Calculated properties

MnFe₉CoPt [I4/mmm, #139] (I4/mmm ordering, 0% unlike pairs) was studied in DFT-r2SCAN, where its formation energy per atom equals -0.09 eV per atom.
Within DFT-HSE06, Ca4As2BrI [R-3m] is found to have a computed VBM–CBM gap of 2.25 eV.
C16H10HgN4S4 [C2] (-2.4% biaxial strain in the (001) plane) was studied in r2SCAN+D3(BJ), where its average volume per atom equals 11.8 Å3/atom. In the lab, unstrained C16H10HgN4S4 (C2) shows a volume of 12.51 Å³/atom (105 K, diffraction).
ordered Mg₀.₅Cd₀.₅S [P3m1, #156] was studied in DFT (LDA), where its conduction-band effective mass equals 0.18 m₀.
Within PET-OMat-S (machine-learned potential), W₂Mo₂Ni [P1, #1] (+1.5% (001) biaxial strain, out-of-plane dimension fixed) is found to have an energy relative to the unstrained structure of 10.53 meV per atom and a ⟨σ∥⟩ (tension positive) of 7.200 GPa.
Within DFT-PBEsol, Fe₅Co₂Pt₂Ni [P4mm, #99] (+2.4% (100) biaxial strain) is found to have an average DOS within approximately ±0.2 eV of the Fermi level of 0.848 states/eV per atom, a spin polarization ratio near the Fermi energy of -57.93 %, a largest on-site spin moment of 2.891 μB, an energy relative to the unstrained structure of 15.52 meV per atom and a ⟨σ∥⟩ (tension positive) of 8.540 GPa.
In₂Ga₃N₄Sb [R3m, #160] was studied in WC, where its average DOS within approximately ±0.2 eV of the Fermi level equals 0.118 states/eV per atom.
Ga₈N₃Sb₅ [P3m1, #156] was studied in DFT-r2SCAN, where its formation energy per atom equals 0.13 eV per atom.
Zr₃PdNiCuAl₃ [P6̄, #174] (+0.75% (112̄0) biaxial strain) was studied in DFT-PBEsol, where its average DOS within approximately ±0.2 eV of the Fermi level equals 0.614 states/eV per atom, its energy relative to the unstrained structure equals 1.304 meV per atom and its ⟨σ∥⟩ (tension positive) equals 1.595 GPa.
Within DFT-PBEsol, TbFe₄Au [F4̄3m, #216] is found to have an average volume per atom of 14.1 Å3/atom.
Co₄AgSn₅ [P4/mmm, #123] was studied in DFT-r2SCAN, where its average DOS within approximately ±0.2 eV of the Fermi level equals 0.328 states/eV per atom, its spin polarization ratio near the Fermi energy equals -2.18 % and its largest on-site spin moment equals 1.011 μB.
As₂SSe₂ [R3̄m, #166] (under uniaxial strain of +1.2% in the [112̄0] direction) was studied in HSE06+D3, where its computed VBM–CBM gap equals 0.89 eV. In experiments on unstrained As2SSe2 (amorphous), the optical gap is 1.94 eV.
Within DFT (LDA), SeO2 [Pmc21] (-1% biaxial strain in the (010) plane) is found to have a directional harmonic mean hole mass ⟨1/mh*⟩⁻¹ of 2.173 m₀, an energy relative to the unstrained structure of 0.781 meV per atom and a ⟨σ∥⟩ (tension positive) of -0.794 GPa.
C20H16Br4FeS8Se8 [P-1] (+1% uniaxial strain along [010], other dimensions held) was studied in r2SCAN+D3(BJ), where its average DOS within approximately ±0.4 eV of the Fermi level equals 0.113 states/eV per atom, its spin polarization ratio near the Fermi energy equals -38.79 %, its largest on-site spin moment equals 3.810 μB, its energy relative to the unstrained structure equals 0.081 meV per atom and its stress along the uniaxial loading direction (positive for tension) equals 0.155 GPa.
CaNiF6 [R-3] was studied in DFT-PBEsol (remark: doubtful: two programs disagree under PBEsol), where its Poisson's ratio (Voigt–Reuss–Hill average) equals 0.217.
Within DFT (LDA), hafnium diselenide [P6₃/mmc, #194] is found to have an average volume per atom of 23.3 Å3/atom.
Within DFT-PBEsol, CuAu-ordered GaP₀.₅As₀.₅ is found to have a conduction-band effective mass of 0.07 m₀.
Au₃InSn₂ [P4mm, #99] was studied in r2SCAN+rVV10, where its ρ_calc equals 12.03 g/cm³, its mean distance to the closest neighbouring atom equals 2.913 Å, its cell parameter a equals 3.476 Å, its c-axis length equals 10.78 Å and its average Au-site bond length (first coordination sphere) equals 2.930 Å.
Within WC, MnCo [Pm3̄m, #221] (under uniaxial strain of +4.5% in the [001] direction) is found to have an average DOS within approximately ±0.2 eV of the Fermi level of 0.929 states/eV per atom, a Fermi-surface average of vF of 3.056 10⁵ m/s, a spin polarization ratio near the Fermi energy of 81.18 % and a largest on-site spin moment of 2.706 μB.
Zr3Ni4Sb2As2 [I-42m] was studied in MACE-MPA-0 (machine-learned potential) (remark: without LO-TO splitting), where its highest phonon wavenumber at q = 0 (without LO–TO splitting) equals 260 cm^-1.
PtPdTe₃Se [P3m1, #156] was studied in PET-OMAD-S (machine-learned potential), where its formation energy per atom equals -0.36 eV per atom.
Cd₆S₃Se₂Te [R3m, #160] was studied in MACE-MPA-0 (machine-learned potential), where its wavenumber of the lowest-lying optical phonon at the Brillouin zone centre (negative if imaginary) equals 20.63 cm^-1.
Na₂InBiCl₆ [R3, #146] (fixed Na₂InBiBr₆ cell) was studied in DFT (LDA), where its directional harmonic mean hole mass ⟨1/mh*⟩⁻¹ equals 1.318 m₀.
Within PBEsol+DMFT, VMn2Si [P4/mmm] (+3% biaxial strain in the (001) plane, other dimensions held) is found to have a largest long-lived d-shell local moment in the paramagnetic state of 0.485 μB, a maximum instantaneous local moment of a d shell of 1.947 μB and a m*/m_band of 1.579.
Within Hartree-Fock+SOC, TaP [I41md] (-2% uniaxial strain along [001]) is found to have an average volume per atom of 16.2 Å3/atom.
PtAgO₂ [P2/m, #10] was studied in PBE0, where its computed lowest direct band-gap energy E_dir equals 2.676 eV.
Within DFT-r2SCAN, NiAs-type PtSn [P63/mmc] (+2.25% biaxial strain in the (11-20) plane, other dimensions held) is found to have a mean distance to the closest neighbouring atom of 2.793 Å, a minimum first-shell coordination distance d_min of Sn of 2.793 Å and a longest Sn–neighbour distance in the first coordination sphere of 2.798 Å.
Within vdW-DF, Hf7Rh6 [R-3m] is found to have an average DOS within approximately ±0.4 eV of the Fermi level of 0.813 states/eV per atom.
KPbF3 [Pm-3m] was studied in TPSS, where its compression modulus equals 42 GPa.
Ta₂TiGe₃C₆ [P3m1, #156] was studied in DFT-HSE06, where its formation energy per atom equals 0.22 eV per atom.
titanium aluminum carbide 312 MAX phase (-3% (112̄0) biaxial strain) was studied in vdW-DF-cx, where its average volume per atom equals 12.0 Å3/atom.
Within DFT (LDA), ordered TiSi₀.₅Ge₀.₅ [Pmmm, #47] is found to have an average DOS within approximately ±0.2 eV of the Fermi level of 0.615 states/eV per atom and a Fermi-surface average of vF of 3.547 10⁵ m/s.